At the LDA level, TiPtNiZn (I4̄m2, no. 119) (under uniaxial strain of -2.25% in the [100] direction, other dimensions fixed) shows a mean carrier speed at the Fermi energy of 1.547 10⁵ m/s, a ΔE vs. the undeformed cell of 5.377 meV atom⁻¹ and a uniaxial stress σ (positive in tension) of -5.859 GPa.
At the LDA level, KSbS₂ (P3̄m1, no. 164) shows a bulk modulus K of 47 GPa.
At the PET-MAD-S 1.6 (machine-learned potential) level, Ba₂Ga (I4/mmm, no. 139) shows a G_VRH of 8.92 GPa, a VRH-averaged elastic modulus E of 21.52 GPa, a C11 of 43.20 GPa, a C12 of 2.70 GPa, a C13 of 8.10 GPa and a C33 of 9.76 GPa.
According to HSE06+D3(BJ), Zr₂PtS₄Se₂ (P3m1, no. 156) has a calculated minimum direct energy gap of 1.308 eV, a directionally averaged hole effective mass (harmonic mean) of 0.646 m0, a G_VRH of 35.85 GPa, a VRH-averaged elastic modulus E of 87.08 GPa, a C11 of 162.4 GPa and a C12 of 36.72 GPa.
At the WC level, TiSn2O6 (P-31m) shows a mean atomic volume of 11 Å^3/atom.
At the r2SCAN level, In4AlAs5 (I-4) shows a mean atomic volume of 27 Å^3/atom.
According to PBEsol, NaLa2InTe4 (P2/m) has a bulk modulus K of 30 GPa.
At the r2SCAN+D3(BJ) level, 3R-TaS₂ (uniaxially strained by -2% along [0001]) shows a lowest zone-centre optic mode frequency (negative when imaginary) of 234.3 1/cm.
According to HSE06, RbNaGa2Si2 (P4mm) (remark: doubtful: it includes the strain energy of another functional's geometry) has a ΔEf of 0.0 eV atom⁻¹.
According to r2SCAN+D3(BJ)-ATM, ordered Hg₀.₇₅Zn₀.₂₅Se (R3m, no. 160) has a mean atomic volume of 27 Å^3/atom.
According to r2SCAN+D3(BJ)-ATM, Ca₂ScO₃Cl (P4/nmm, no. 129) (remark: without LO-TO splitting) has a highest phonon wavenumber at q = 0 (without LO–TO splitting) of 710 1/cm.
At the r2SCAN+rVV10 level, HfZrZnIn (I4/mmm) shows a mean atomic volume of 20 Å^3/atom.
According to WC, TiCo2Pt (P4/mmm) has a mean density of states in a window of roughly ±0.2 eV centred on EF of 0.894 states/eV per atom, a mean carrier speed at the Fermi energy of 2.400 10⁵ m/s, a spin polarisation of the electronic states near the Fermi level of -72.41 % and a highest spin magnetic moment among all atomic sites of 1.103 μ_B.
At the PET-OMAD-S (machine-learned potential) level, SrPtAl (P6̄2m, no. 189) shows a C44 of 43.23 GPa, a polycrystalline Poisson's ratio ν (Hill average) of 0.319, a speed of sound (longitudinal, polycrystalline) of 3.836 km/s, a polycrystalline transverse sound velocity of 1.977 km/s and a θD from the mean sound velocity of 238.5 K.
As measured, unstrained ZnV2O6 (C2/m) has a band gap of 2.09 eV (powder, diffuse reflectance). According to DD-r2SCANH, ZnV₂O₆ (Amm2, no. 38) ((001) biaxial strain, ε = +2%) has a calculated electronic band gap of 4.6 eV.
According to r2SCAN, Sr₂ScO₃H (I4mm, no. 107) (same cell size and shape as Sr₂AlO₃H) has an average distance from each atom to its closest neighbor of 2.126 angstrom and a Sc-site bond length averaged over the 5 nearest neighbours of 1.937 angstrom.
At the PBEsol level, NaAlS₂ (R3̄m, no. 166) shows a mean atomic volume of 21 Å^3/atom.
At the r2SCAN level, HfPd5Zn (P4/mmm) shows a phonon-limited basal-plane resistivity at 300 K of 9.509 μΩ·cm, a c-axis electron-phonon resistivity at 300 K of 10.94 μΩ·cm, a λ of 0.170 and an electron mean free path λ (300 K) of 17.07 nm.
In experiments on In0.8Ga0.2N (alloy, P63mc), the band gap is 0.98 eV (film, 10 K, photoluminescence). At the HSE06 level, ordered In₀.₈Ga₀.₂N (C2/m, no. 12) shows a calculated minimum direct energy gap of 1.722 eV.
At the PET-OMat-S (machine-learned potential) level, HfTaMg₂ (P4/mmm, no. 123) shows a C44 of 71.80 GPa and a polycrystalline Poisson's ratio ν (Hill average) of 0.315.
At the PBEsol level, PdSn2 (Fm-3m) (-1.5% uniaxial strain along [001]) shows a mean density of states in a window of roughly ±0.2 eV centred on EF of 0.382 states/eV per atom, a mean carrier speed at the Fermi energy of 9.578 10⁵ m/s, a ΔE vs. the undeformed cell of 0.612 meV atom⁻¹ and a uniaxial stress σ (positive in tension) of -0.805 GPa.
At the PBEsol level, Cs₂CdS₂ (Ibam, no. 72) ((010) biaxial strain, ε = -1.6%) (remark: without LO-TO splitting) shows a highest phonon wavenumber at q = 0 (without LO–TO splitting) of 274 1/cm.
At the PBEsol level, CsCl-type CaPd (Pm-3m) shows a mean density of states in a window of roughly ±0.2 eV centred on EF of 0.402 states/eV per atom, a G_VRH of 20.95 GPa, a VRH-averaged elastic modulus E of 56.57 GPa, a C11 of 78.93 GPa, a C12 of 55.01 GPa and a C44 of 30.48 GPa.
According to HSE06, TaCoIr₂ (I4̄m2, no. 119) has a mean density of states in a window of roughly ±0.2 eV centred on EF of 0.516 states/eV per atom and a mean carrier speed at the Fermi energy of 3.622 10⁵ m/s.
At the HSE06 level, TiSi₄C₅ (P3m1, no. 156) shows a calculated minimum direct energy gap of 2.332 eV.
At the r2SCAN level, FePSe (Pmn2₁, no. 31) shows a total magnetic moment per atom of 0.3 μ_B/atom.
When unstrained MnAl (τ (L1_0), P4/mmm) is measured, the density is 5.2 g/cm³. When unstrained MnAl (τ, tetragonally distorted CsCl type, P4/mmm) is measured, a = 2.77, c = 3.54 Å. According to r2SCAN, tau-MnAl (uniaxially strained by -1% along [100]) has a lattice parameter c of 3.684 angstrom, a mass per unit volume of 5.070 g/cm³, an average distance from each atom to its closest neighbor of 2.652 angstrom, a minimum first-shell coordination distance d_min of Mn of 2.652 angstrom, a maximum distance from Mn to its first-shell neighbors of 2.710 angstrom and an average strain perpendicular to the loading direction of 0.351 %.
According to GLLB-SC, BaSrSbCl (R3m, no. 160) has a directionally averaged hole effective mass (harmonic mean) of 0.741 m0.
In the lab, unstrained BeO (P63mc) shows a thermal conductivity of 270 W/(m K) (substrate ceramic). In the lab, unstrained BeO (bromellite, P63mc) shows a thermal conductivity of 370 W/(m K) (in the basal plane). According to PET-OMAD-S+D3(BJ) (machine-learned potential), wurtzite BeO (P63mc) (-2% biaxial strain in the (10-10) plane) has a Tr(κL)/3 at 300 K of 439.3 W/(m K), a lattice thermal conductivity κ⊥ (normal to c) at 300 K of 436.0 W/(m K), a c-axis lattice thermal conductivity at 300 K of 445.8 W/(m K) and an average κL at 300 K (isotopically pure) of 447.2 W/(m K).
According to HSE06, HfZr₂Ru₃ (P4/mmm, no. 123) (uniaxially strained by -3% along [001]) has a mean density of states in a window of roughly ±0.2 eV centred on EF of 0.193 states/eV per atom, a ΔE vs. the undeformed cell of 18.62 meV atom⁻¹ and a uniaxial stress σ (positive in tension) of -11.76 GPa.
At the PBEsol level, InP (P42/mnm) shows a lowest zone-centre optic mode frequency (negative when imaginary) of 17.90 1/cm.
At the LDA level, ordered Mg₀.₅Hg₀.₅Se₀.₇₅Te₀.₂₅ (P3m1, no. 156) ((0001) biaxial strain, ε = -1%) shows a ΔE vs. the undeformed cell of 1.554 meV atom⁻¹ and an average in-plane stress (tensile positive) of -0.853 GPa.